First-principles data

γ-Ca3P2O8 by DFT (PBEsol) -> volume 11.3 Å3/atom [experimental value: volume 11.42 Å³/atom (diffraction)]
rhombohedral Pb2SSe (R-3m), (11-20) surface plane, 8.5 Å thin film by PBE+rVV10L (remark: doubtful: it includes the strain energy of another functional's geometry) -> surface energy γ 0.44 J/m^2
monoclinic Cd5S2SeTe2 (Cm), neutral Se_Te (site 1 of 2), 30-atom supercell, elemental reference states by AM05 (remark: doubtful: it includes the strain energy of another functional's geometry) -> formation enthalpy -0.44 eV
body-centered cubic metallic lithium by WC -> average DOS within approximately ±0.4 eV of the Fermi level 0.485 states/eV per atom
hexagonal PtPdSi (P-62m) by DFT (PBEsol) -> formation energy per atom -0.77 eV/atom
CaCl2-type calcium bromide, (001) surface plane, 6.5 Å thin film by PBE+D3(BJ) -> ionization potential (IP) 6.04 eV
monoclinic NiFe (P2/m) by EAM (force field) -> volume 10.5 Å3/atom [experimental value: NiFe (P4/mmm): volume 11.49 Å³/atom (diffraction)]
PdPt3 (Pm-3m), (111) surface, 6.9 Å film by MACE-MPA-0 (machine-learned potential) -> surface energy γ 1.53 J/m^2
AgCuS (Cmcm), (100) surface, 7.8 Å film by DFT (PBE) (remark: doubtful: it includes the strain energy of another functional's geometry) -> surface energy γ 0.16 J/m^2
hexagonal ScNbInC (P63mc) by DFT (LDA) -> average DOS within approximately ±0.4 eV of the Fermi level 0.397 states/eV per atom
rhombohedral In2SeS (R3m), free-standing 2D crystal, thickness of 3 layers by PBE+D3(BJ) -> avg. NN distance rNN 2.598 Å, thickness d from the bottommost to the topmost atom 21.62 Å, average interlayer spacing 8.171 Å
AuAg (R-3m), (11-20) surface, 8.6 Å film by DFT (PBEsol) -> surface energy γ 1.22 J/m^2